Calculated properties

r2SCAN run on intermetallic TaW₇ [#12], under uniaxial strain of +1.6% in the [100] direction finished: V/N = 16.2 Å³ per atom
PBEsol+DMFT run on SrSn2NiF8 [P2/m] finished: largest long-lived d-shell local moment in the paramagnetic state = 1.933 μ_B, highest instantaneous on-site magnetic moment of the d electrons = 1.950 μ_B
PET-MAD-S 1.6 (machine-learned potential) run on ordered SrSn₀.₇₅Si₀.₂₅ [#25] finished: ΔEf = -0.72 eV per atom
MACE-MPA-0 (machine-learned potential) run on intermetallic Mn₅In₂Al [#139] (remark: doubtful: it relaxed to a cell whose proportions differ from the given one's by over 8%) finished: G_VRH = 51.02 GPa, Hill-averaged Young's modulus = 131.5 GPa, elastic stiffness coefficient c11 = 173.4 GPa, elastic stiffness coefficient c12 = 42.07 GPa, elastic stiffness coefficient c13 = 92.33 GPa, elastic stiffness coefficient c33 = 131.7 GPa
r2SCAN+rVV10 run on intermetallic TaRhNi₂ [#123] finished: ΔEf = -0.45 eV per atom
PBEsol run on CaAu2 [P6/mmm] (remark: without LO-TO splitting) finished: top zone-centre optical mode = 144 1/cm
r2SCAN run on intermetallic PtCu₃Al [#44], [001]–[100] shear strain: +3.38% finished: density of states within about 0.2 eV of the Fermi energy = 0.295 states/eV per atom, E_strained − E_unstrained = 2.347 meV per atom, shear stress = 1.766 GPa
PBEsol+U run on copper nickel oxide Cu₂NiO₂ [#15], parallel spins finished: net magnetization = 0.40 μB per atom
TPSS run on In₂Al₂PSb₃ [#115] finished: harmonic average of the effective mass of holes over crystal directions = 0.129 mₑ
r2SCAN+rVV10 run on Co2Se [Cmcm] (remark: doubtful: it includes the strain energy of another functional's geometry) finished: ΔEf = -0.08 eV per atom
PBEsol run on NbVS₂Se₂ [#164], without spin polarization (remark: doubtful: it includes the strain energy of another functional's geometry) finished: total energy referenced to the ferromagnetically initialised calculation = 9.33 meV per V atom
rev-vdW-DF2 run on BBr₃ [#176], 8 GPa finished: elastic stiffness coefficient c33 = 77.87 GPa, elastic stiffness coefficient c44 = 15.46 GPa, Hill-averaged Poisson ratio = 0.290
TM run on AgF2 [Cmce], +1% biaxial strain in the (010) plane finished: calculated E_gap = 0.00 eV [experiment: unstrained AgF2 (alpha-AgF2, Pbca): band gap = 2.2 eV (ceramic, spectroscopic ellipsometry)]
PET-OMat-S (machine-learned potential) run on intermetallic Hf₂FeCu₃Al₂ [#156] finished: V/N = 15.0 Å³ per atom
MACE-MPA-0 (machine-learned potential) run on copper manganese oxide Cu₆MnO₈ [#225] finished: V/N = 9.9 Å³ per atom
r2SCAN run on Ga5Al3P8 [R3m] finished: crystal density = 3.457 g/cm3, average nearest-neighbor distance = 2.362 angstrom, a = 3.860 angstrom, lattice constant c = 75.63 angstrom, average of the 4 shortest interatomic distances from the P site = 2.364 angstrom
optB88-vdW run on cadmium calcium oxide Cd₃CaO₄ [#65], biaxially strained by +0.5% in the (001) plane finished: V/N = 13.7 Å³ per atom
PBEsol run on SnGe5SeTe5 [Cm], +3% uniaxial strain along [001], other dimensions held (remark: doubtful: the gap is so narrow that the bands may be inverted) finished: harmonic average of the effective mass of holes over crystal directions = 0.094 mₑ
HSE06+BSE run on ordered Hf₀.₅Zr₀.₅O₃ [#6] finished: electron–hole binding energy of the lowest direct excitonic state = 2.420 eV, reflectivity R(λ = 589 nm) = 11.31 %, refractive index at a wavelength of 589 nm = 2.014
HSE06 run on PbBiAsO₅ [#2] finished: compression modulus = 30 GPa
r2SCAN run on intermetallic CoNi₄Cu₃ [#65], with the lattice vectors of CoNi₄Ag₃ finished: density of states within about 0.2 eV of the Fermi energy = 0.916 states/eV per atom, spin polarization near the Fermi level = -67.39 %, maximum site-projected spin moment = 2.233 μ_B
r2SCAN run on tungsten aluminum nitride W₃AlN₄ [#42] finished: V/N = 9.9 Å³ per atom
rVV10 run on SiSe [#12] finished: crystal density = 3.367 g/cm3, average nearest-neighbor distance = 2.345 angstrom, a = 4.809 angstrom, b = 12.23 angstrom, lattice constant c = 4.005 angstrom, angle β between the conventional lattice vectors a and c = 116.3 °
MS-B86bl run on intermetallic Sr₂Co₃Ag₄ [#69] (remark: not the ground state) finished: density of states within about 0.2 eV of the Fermi energy = 0.442 states/eV per atom, spin polarization near the Fermi level = -25.95 %, maximum site-projected spin moment = 1.690 μ_B
PBEsol run on HfZrAg8 [C2/m], +2.4% uniaxial strain along [100] finished: density of states within about 0.2 eV of the Fermi energy = 0.416 states/eV per atom, uniaxial stress (tension positive) = 2.645 GPa
RS-DDH run on SOI2 [P21/m], on the lattice of SOBr2 finished: calculated E_gap = 1.38 eV
PBEsol run on Ni8Cd [I4/mmm] finished: compression modulus = 200 GPa
PET-OMat-S (machine-learned potential) run on intermetallic TaW₂Pt [#225] (remark: without LO-TO splitting) finished: top zone-centre optical mode = 171 1/cm
MACE-MPA-0 (machine-learned potential) run on TaNb2CN2 [P-3m1] (remark: without LO-TO splitting) finished: top zone-centre optical mode = 477 1/cm
PBEsol run on Ca₈Te₃SeCl₈ [#12] finished: calculated min. direct gap = 1.812 eV
rev-vdW-DF2 run on niobium tin platinum sulfide NbSn₂PtS₈ [#10] finished: ΔEf = -0.59 eV per atom
r2SCAN+D3(BJ) run on hafnium tantalum tin telluride HfTaSnTe₆ [#156], under uniaxial strain of +1.5% in the [11̄00] direction finished: a = 3.970 angstrom, lattice constant c = 20.24 angstrom, crystal density = 7.546 g/cm3, average nearest-neighbor distance = 2.871 angstrom, shortest Te–X distance (X in the first shell) = 2.835 angstrom, maximum first-shell Te–neighbour separation r_max = 2.915 angstrom